First-principles data

orthorhombic Al3In2As3P2 (Imm2) / PBEsol / hole mass (harmonic mean over directions): 0.204 m_e / shear modulus (Hill average): 35.84 GPa / Young's modulus (Hill average): 91.89 GPa / Poisson's ratio (Hill average): 0.282 / Vickers hardness (empirical estimate): 5.411 GPa
monoclinic GaAlTe3 (Cc), +1% biaxial strain in the (100) plane / r2SCAN / energy relative to the unstrained cell: 1.168 meV/atom / mean in-plane stress, positive in tension: 0.559 GPa
orthorhombic Ga2In3AsP4 (Imm2) / PET-MAD-S 1.6 (machine-learned potential) / volume: 24 Å³ per atom
orthorhombic AgMgCsS2 (Cmme) / PBEsol / static dielectric constant: 10
monoclinic V2CdCaO7 (C2) / PET-OMAD-S (machine-learned potential) / transverse speed of sound in a polycrystal: 2.660 km/s / elastic Debye temperature: 367.2 K
rhombohedral Ga4In3Sb7 (R3m) / PET-OMat-S+D3(BJ) (machine-learned potential) (remark: without LO-TO splitting) / highest zone-center phonon frequency: 213 cm⁻¹
monoclinic SnHfSr2O6 (C2/m) / r2SCAN / static dielectric constant: 22
trigonal Ga2PAs (P3m1), +0.5% biaxial strain in the (0001) plane / PBEsol / volume: 22 Å³ per atom
tetragonal AlGa2NP2 (I-4m2), -2.4% biaxial strain in the (001) plane / HSE06 / theoretical smallest direct gap: 1.295 eV
R-niobium pentoxide (C2/m), +2% uniaxial strain along [010] / LDA / volume: 14 Å³ per atom [observed: unstrained Nb2O5 (C2/m): volume 14.64 Å³/atom (diffraction)]
Na2BiSbSe4 (P2/m) / LMBJ (remark: doubtful) / hole mass (harmonic mean over directions): 1.002 m_e
hexagonal InCuLa (P6_3/mmc) / HSE06 / bulk modulus: 57 GPa
orthorhombic Ge5Sn (Imm2) / PBEsol / density of states within about 0.2 eV of the Fermi level: 0.037 states/eV per atom
tetragonal Al3GaN4 (P-4m2), -1% biaxial strain in the (100) plane / r2SCAN (remark: without LO-TO splitting) / highest zone-center phonon frequency: 850 cm⁻¹
tetragonal Pb3S2Se (P4/mmm) / SevenNet-l3i5 (machine-learned potential) (remark: without LO-TO splitting) / highest zone-center phonon frequency: 198 cm⁻¹
tetragonal Mo2SrSi2C (P4/mmm), +2.4% shear strain between [100] and [001] / PBEsol / density of states within about 0.2 eV of the Fermi level: 0.474 states/eV per atom / energy relative to the unstrained cell: 2.584 meV/atom / shear stress: 2.135 GPa